{"formula": "Pt4Bi7Sb", "sg": "R3", "xc": "DFT-LDA", "density of states within about 0.4 eV of the Fermi level [states/eV per atom]": 0.342}
{"formula": "Th2S3-type Ti2O3", "sg": "Pnma", "case": "+3% biaxial strain in the (001) plane", "xc": "GFN1-xTB (tight binding)", "volume [Å³/atom]": 9.1, "measured": "unstrained Ti2O3 (R-3c): volume = 10.44 Å³/atom (diffraction)"}
{"formula": "NaFe₃F₁₀", "sg": "I4̄2m, no. 121", "xc": "PBE+U", "net magnetic moment [μB/atom]": 0.00}
{"formula": "cubic GeS", "sg": "Fm3̄m, no. 225", "xc": "SCAN", "remark": "doubtful: it includes the strain energy of another functional's geometry", "formation energy [eV/atom]": -0.23, "measured": "GeS (Pnma): formation enthalpy = -69 kJ/mol (298 K)"}